First-principles data

1. monoclinic Hf2TlN3 [P21/m]: r2SCAN meta-GGA mean atomic volume 16 Å³/atom
2. tetragonal Sc2CaSr2O6 [I4/mmm]: r2SCAN meta-GGA calculated E_gap 3.4 eV
3. orthorhombic molybdenum monocarbide [Immm]: DFT (PBEsol) mean atomic volume 10 Å³/atom
4. KTi4GeO2Te2 [P4/mmm], compare: mixture: DFT (PBEsol) PBEsol equilibrium volume 19.11 Å³/atom, PBEsol formation energy -1.559 eV/atom
5. tetragonal Rh5NaP3 [P4/nmm], compare: mixture: DFT (PBEsol) electronic band gap from the PBE functional revised for solids (PBEsol) 0.00 eV
6. monoclinic MoNa2Te4O12 [C2/c]: r2SCAN meta-GGA density ρ 5.09 g/cm^3, signed distance to the hull of all other phases (positive above) -6 meV per atom, cohesive energy per atom 4.18 eV/atom; vs measured: density = 5.086 g/cm³ (calculated from X-ray cell, X-ray diffraction)
7. orthorhombic Zn2Pt5Ge [Pbam]: r2SCAN meta-GGA E_form -0.5 eV/atom
8. Ca6NiCu5As6 [Amm2]: HSE06 hybrid DFT calculated E_gap 0.0 eV
9. tetragonal Ni2KSi2 [I4/mmm]: r2SCAN meta-GGA G 20 GPa, elastic modulus (E) 50 GPa
10. orthorhombic NiCo3Mn2(111) surface [Cmmm]: r2SCAN meta-GGA workfunction 4.3 eV
11. orthorhombic AlZn4LiSi6S6 [Cmc21]: DFT (PBEsol) G 35 GPa, elastic modulus (E) 90 GPa
12. tetragonal tungsten phosphide [I41md]: r2SCAN meta-GGA mean atomic volume 14 Å³/atom; vs measured: WP (Pnma): volume = 14.39 Å³/atom (diffraction)